Simulation summary

At the r²SCAN level, WB4 [Immm] (+1.5% biaxial strain in the (001) plane) shows a volume of 8.8 Å³/atom. Experiment gives unstrained WB4 (P63/mmc) a volume of 7.42 Å³/atom (diffraction).
At the GFN1-xTB (tight binding) level, TiO2 [P4_2/nmc] (under 10 GPa) shows a volume of 8.8 Å³/atom. Experimentally, TiO2 (P42/mnm) at ambient pressure has a volume of 10.38 Å³/atom (diffraction).
At the GGA-PBEsol level, InAlSc3YN6 [Pmm2] (+0.8% strain applied along the [100] axis) shows a calculated smallest direct gap of 0.741 eV.
According to GGA-PBEsol, NiHfGe [F-43m] (under biaxial strain of +2% in the (001) plane) has an energy relative to the unstrained cell of 11.44 meV/atom and a mean in-plane stress, positive in tension of 5.595 GPa.